Calculated properties

Task: estimate the sX-LDA result for RbLaSe$_{2}$ in #166.
Answer: calculated band gap 2.51 eV

Q: What does DFT-HSE06 give for NaLaNiCuAs2 in P-6m2?
A: The calculated band gap is 0.00 eV.

Task: estimate the OFR2 result for YSb in P4/mmm.
Answer: calculated band gap 0.00 eV

Task: estimate the DFT-HSE06 result for Mo$_{6}$NiGa in #200.
Answer: calculated band gap 0.00 eV

Q: What does vdW-DF2 give for Zr$_{2}$VS$_{4}$Se$_{2}$ in #8?
A: The calculated band gap is 0.00 eV.

Task: estimate the DFT-HSE06 result for ordered In$_{2.5}$Ga$_{0.5}$Te$_{4}$ in #82.
Answer: calculated band gap 0.00 eV

Q: What does DFT-r2SCAN give for Cd$_{2}$RhAl$_{3}$ in #166 (at 10 GPa)?
A: The calculated band gap is 0.00 eV.

Q: What does DFT-r2SCAN give for Ge2SiN4 in I-42d (-1% uniaxial strain along [001])?
A: The calculated band gap is 3.12 eV.

Q: What does DFT (LDA) give for CuAu-I-type PtMn (under uniaxial strain of +2.25% in the [100] direction)?
A: The calculated band gap is 0.00 eV.
Experiment gives unstrained PtMn (P4/mmm) a band gap of 0 eV (metallic, no gap).

Q: What does HSE06+D3 give for Li₂TiI₆ in P-31m?
A: The calculated band gap is 1.84 eV.

Task: estimate the r2SCAN+rVV10 result for AlB$_{5}$N$_{3}$Sb$_{3}$ in #38 (fixed AlB$_{5}$N$_{3}$As$_{3}$ cell).
Answer: calculated band gap 0.00 eV

Task: estimate the DFT (LDA) result for C$_{28}$H$_{16}$N$_{2}$ in #15 (at 4.5 GPa).
Answer: calculated band gap 1.22 eV